First-principles data

PBEsol gives B4 Ga1 N3 P2 in R3m, #160 (biaxial ε$_{∥}$ = +3%, (0001) plane) a lattice constant a of 3.050 Å, a lattice constant c of 36.44 Å, a density of 3.682 g/cm³, a mean distance to the nearest neighbour of 1.683 Å, a shortest distance from Ga to its first shell of neighbours of 1.910 Å and a longest distance from Ga to its first shell of neighbours of 1.910 Å.
PBE gives Sn2SSe in R-3m a lattice constant a of 4.208 Å, a lattice constant c of 20.60 Å, a density of 5.495 g/cm³ and a mean distance to the nearest neighbour of 2.955 Å.
PBEsol predicts that Al1 As2 In2 Sb1 in Imm2, #44 (biaxial ε$_{∥}$ = -1.2%, (010) plane) has a lattice constant a of 4.248 Å, a lattice constant b of 4.369 Å, a lattice constant c of 18.06 Å, a density of 5.235 g/cm³, a mean distance to the nearest neighbour of 2.582 Å and a shortest distance from Sb to its first shell of neighbours of 2.638 Å.
PBE+D3(BJ) predicts that HfPtSe4 in P2/m (+2% biaxial strain in the (100) plane) has a lattice constant a of 5.775 Å, a lattice constant b of 3.816 Å, a lattice constant c of 6.222 Å, a density of 8.357 g/cm³, a mean distance to the nearest neighbour of 2.582 Å and a shortest distance from Hf to its first shell of neighbours of 2.661 Å.
In experiments on VNi3 (D022, I4/mmm) at ambient pressure, a = 3.542, c = 7.173 Å. PBEsol predicts that D022 VNi3 in I4/mmm (at 1.5 GPa) has a lattice constant a of 3.473 Å, a lattice constant c of 7.095 Å, a density of 8.812 g/cm³, a mean distance to the nearest neighbour of 2.456 Å, a shortest distance from Ni to its first shell of neighbours of 2.456 Å and a longest distance from Ni to its first shell of neighbours of 2.482 Å.
When SnO2 (P42/mnm) is measured, a = 4.73, c = 3.18 Å (cassiterite) and the density is 7 g/cm³ (tetragonal). PBEsol predicts that rutile SnO$_{2}$ has a lattice constant a of 4.771 Å, a lattice constant c of 3.213 Å, a density of 6.844 g/cm³, a mean distance to the nearest neighbour of 2.066 Å, a shortest distance from O to its first shell of neighbours of 2.066 Å and a longest distance from O to its first shell of neighbours of 2.071 Å.
PBE gives Al6 Ge1 Si1 in P$\bar{6}$m2, #187 a lattice constant a of 5.687 Å, a lattice constant c of 4.771 Å, a density of 3.263 g/cm³, a mean distance to the nearest neighbour of 2.828 Å, a shortest distance from Ge to its first shell of neighbours of 2.844 Å and a longest distance from Ge to its first shell of neighbours of 2.902 Å.
PBEsol gives HfTi3Si4 in Pm a lattice constant a of 5.041 Å, a lattice constant b of 3.658 Å, a lattice constant c of 6.575 Å, a density of 5.951 g/cm³, a mean distance to the nearest neighbour of 2.496 Å and a β of the conventional cell of 90.54 °.
When TaNO (baddeleyite (monoclinic), P21/c) is measured, a = 4.967, b = 5.035, c = 5.183 Å (300 K, powder XRD, on the paper's own axes). LDA gives baddeleyite-type TaNO (biaxial ε$_{∥}$ = +0.8%, (010) plane) a lattice constant a of 4.968 Å, a lattice constant b of 4.975 Å, a lattice constant c of 5.192 Å, a density of 11.08 g/cm³, a mean distance to the nearest neighbour of 2.014 Å and a shortest distance from N to its first shell of neighbours of 2.043 Å.
PBEsol gives YRe2SiC in Cmcm a lattice constant a of 3.918 Å, a lattice constant b of 10.84 Å, a lattice constant c of 7.220 Å, a density of 10.86 g/cm³ and a mean distance to the nearest neighbour of 2.196 Å.
PBE+U predicts that Ag2 Co1 F7 V1 in Imma, #74 has a lattice constant a of 7.622 Å, a lattice constant b of 10.60 Å and a lattice constant c of 7.735 Å.
r2SCAN predicts that C6 Si5 Sn1 in C2, #5 (under an applied pressure of 15 GPa) has a lattice constant a of 9.763 Å, a lattice constant b of 4.378 Å, a lattice constant c of 6.183 Å, a density of 4.384 g/cm³, a mean distance to the nearest neighbour of 1.865 Å and a shortest distance from Sn to its first shell of neighbours of 2.072 Å.
PBEsol predicts that Lu1 O3 Y1 in P3m1, #156 has a lattice constant a of 3.583 Å, a lattice constant c of 5.716 Å, a density of 8.148 g/cm³, a mean distance to the nearest neighbour of 2.223 Å, a shortest distance from Y to its first shell of neighbours of 2.176 Å and a longest distance from Y to its first shell of neighbours of 2.495 Å.
PBE+D3(BJ) gives Nb1 S2 Se2 W1 in P$\bar{6}$m2, #187 (under an applied pressure of 1 GPa) a lattice constant a of 3.262 Å, a lattice constant c of 12.25 Å, a density of 7.341 g/cm³, a mean distance to the nearest neighbour of 2.495 Å, a shortest distance from S to its first shell of neighbours of 2.430 Å and a longest distance from S to its first shell of neighbours of 2.430 Å.
PBE predicts that CdZn4Se5 in I-4m2 (-1% uniaxial strain along [001]) has a lattice constant a of 4.127 Å, a lattice constant c of 28.99 Å, a density of 5.170 g/cm³, a mean distance to the nearest neighbour of 2.506 Å, a shortest distance from Zn to its first shell of neighbours of 2.486 Å and a longest distance from Zn to its first shell of neighbours of 2.492 Å.
When AgBr (Fm-3m) at ambient pressure is measured, the density is 6.47 g/cm³ (single crystal, 293 K). When AgBr (cubic, Fm-3m) at ambient pressure is measured, a = 5.78 Å. r2SCAN gives rock-salt AgBr in Fm$\bar{3}$m, #225 (under an applied pressure of 2 GPa) a lattice constant a of 5.708 Å, a density of 6.708 g/cm³, a mean distance to the nearest neighbour of 2.854 Å, a shortest distance from Ag to its first shell of neighbours of 2.854 Å, a longest distance from Ag to its first shell of neighbours of 2.854 Å and a change in volume of -3.881 %.
As measured, Nb6C5 (C2/m) has a = 5.447, b = 9.435, c = 5.447 Å (diffraction, on the paper's own axes). PBEsol predicts that monoclinic Nb$_{6}$C$_{5}$ in C2/m, #12 has a lattice constant a of 5.441 Å, a lattice constant b of 9.403 Å, a lattice constant c of 5.431 Å, a density of 7.837 g/cm³, a mean distance to the nearest neighbour of 2.132 Å and a β of the conventional cell of 109.6 °.
PBE predicts that CuPt-type Ga$_{2}$AsSb (under an applied pressure of 3 GPa) has a lattice constant a of 4.168 Å, a lattice constant c of 20.44 Å, a density of 5.445 g/cm³, a mean distance to the nearest neighbour of 2.508 Å, a shortest distance from Ga to its first shell of neighbours of 2.460 Å and a longest distance from Ga to its first shell of neighbours of 2.640 Å.
LDA predicts that BaMg14Ga in Amm2 has a lattice constant a of 10.17 Å, a lattice constant b of 6.299 Å, a lattice constant c of 11.59 Å, a density of 2.449 g/cm³, a mean distance to the nearest neighbour of 3.022 Å and a shortest distance from Mg to its first shell of neighbours of 2.818 Å.
rev-vdW-DF2 gives Mo2 Se3 Te1 in P3m1, #156 (under an applied pressure of 4 GPa) a lattice constant a of 3.313 Å, a lattice constant c of 12.71 Å, a density of 7.645 g/cm³, a mean distance to the nearest neighbour of 2.558 Å and a mean distance from the Mo site to its 6 nearest neighbours of 2.573 Å.
PBE gives As1 In3 N1 P1 in Cm, #8 (uniaxial strain ε = +0.8% along [001]) a lattice constant a of 13.46 Å, a lattice constant b of 4.029 Å, a lattice constant c of 5.727 Å, a density of 5.485 g/cm³, a mean distance to the nearest neighbour of 2.348 Å and a shortest distance from P to its first shell of neighbours of 2.556 Å.
When unstrained MgSiO3 (phase not stated) is measured, the density is 3.18 g/cm³ (given as specific gravity). r2SCAN gives high-temperature clinoenstatite (MgSiO3) in C2/c (-1.5% biaxial strain in the (001) plane) a lattice constant a of 9.915 Å, a lattice constant b of 8.571 Å, a lattice constant c of 5.329 Å, a density of 3.168 g/cm³, a mean distance to the nearest neighbour of 1.688 Å and a shortest distance from Mg to its first shell of neighbours of 1.980 Å.
PBE predicts that Ag1 Au1 Ni4 Sn2 in P4/mmm, #123 (biaxial ε$_{∥}$ = -0.75%, (001) plane) has a lattice constant a of 4.342 Å, a lattice constant c of 6.304 Å, a density of 10.86 g/cm³, a mean distance to the nearest neighbour of 2.681 Å, a shortest distance from Ni to its first shell of neighbours of 2.679 Å and a longest distance from Ni to its first shell of neighbours of 2.687 Å.
r2SCAN predicts that Lu1 O8 Ta2 Y1 in P2, #3 (biaxial ε$_{∥}$ = -2.4%, (010) plane) has a lattice constant a of 4.972 Å, a lattice constant b of 5.582 Å, a lattice constant c of 5.154 Å, a density of 8.802 g/cm³, a mean distance to the nearest neighbour of 1.958 Å and a shortest distance from Ta to its first shell of neighbours of 1.865 Å.
PBEsol gives Mn1 O2 Zn1 in P3m1, #156 (without spin polarization) a lattice constant a of 3.119 Å, a lattice constant c of 5.234 Å, a density of 5.737 g/cm³ and a mean distance to the nearest neighbour of 1.901 Å.
When unstrained MoN (hexagonal) is measured, the density is 9.2 g/cm³ (298 K). When unstrained MoN (hexagonal, P63mc) is measured, a = 5.725, c = 5.608 Å (superstructure cell with doubled axes). LDA predicts that delta3-MoN (biaxial ε$_{∥}$ = +2%, (0001) plane) has a lattice constant a of 5.773 Å, a lattice constant c of 5.527 Å, a density of 9.156 g/cm³, a mean distance to the nearest neighbour of 2.132 Å, a shortest distance from Mo to its first shell of neighbours of 2.119 Å and a longest distance from Mo to its first shell of neighbours of 2.206 Å.
PBE gives Ru2 Ta1 Ti1 in Fm$\bar{3}$m, #225 (under an applied pressure of 12 GPa) a lattice constant a of 6.160 Å, a density of 12.25 g/cm³, a mean distance to the nearest neighbour of 2.667 Å, a shortest distance from Ti to its first shell of neighbours of 2.667 Å, a longest distance from Ti to its first shell of neighbours of 2.667 Å and a change in volume of -4.543 %.
PBE+D3(BJ) predicts that HfSnSe4 in P-3m1 (-1.6% biaxial strain in the (0001) plane) has a lattice constant a of 3.712 Å, a lattice constant c of 12.29 Å, a density of 6.941 g/cm³, a mean distance to the nearest neighbour of 2.681 Å, a shortest distance from Sn to its first shell of neighbours of 2.695 Å and a longest distance from Sn to its first shell of neighbours of 2.695 Å.
rev-vdW-DF2 gives Bi3 Ge1 Sb1 Te7 in P3m1, #156 a lattice constant a of 4.367 Å, a lattice constant c of 23.85 Å, a density of 7.227 g/cm³, a mean distance to the nearest neighbour of 3.069 Å, a shortest distance from Ge to its first shell of neighbours of 3.011 Å and a longest distance from Ge to its first shell of neighbours of 3.021 Å.
LDA predicts that a 2D sheet of Bi3 S2 Sb3 Se1 Te6 has a lattice constant a of 7.218 Å, a mean distance to the nearest neighbour of 2.905 Å, a height between the outermost atoms of 7.297 Å, a shortest distance from Sb to its first shell of neighbours of 2.959 Å and a longest distance from Sb to its first shell of neighbours of 3.121 Å.
PBEsol gives Al1 In2 Sb3 in Cm, #8 (Cm configuration, 44% heteroatomic pairs) a lattice constant a of 15.00 Å, a lattice constant b of 4.531 Å, a lattice constant c of 12.78 Å, a density of 5.254 g/cm³, a mean distance to the nearest neighbour of 2.731 Å and a β of the conventional cell of 115.2 °.
In the lab, B1 Re3 (Cmcm) shows a = 2.89, b = 9.313, c = 7.258 Å (diffraction, on the paper's own axes). In the lab, unstrained B1 Re3 (orthorhombic, Cmcm) shows a density of 19.36 g/cm³ (theoretical density from lattice). PBE gives B1 Re3 in Cmcm, #63 (uniaxial strain ε = +3% along [010]) a lattice constant a of 2.879 Å, a lattice constant b of 9.677 Å, a lattice constant c of 7.268 Å, a density of 18.68 g/cm³, a mean distance to the nearest neighbour of 2.255 Å and a shortest distance from Re to its first shell of neighbours of 2.242 Å.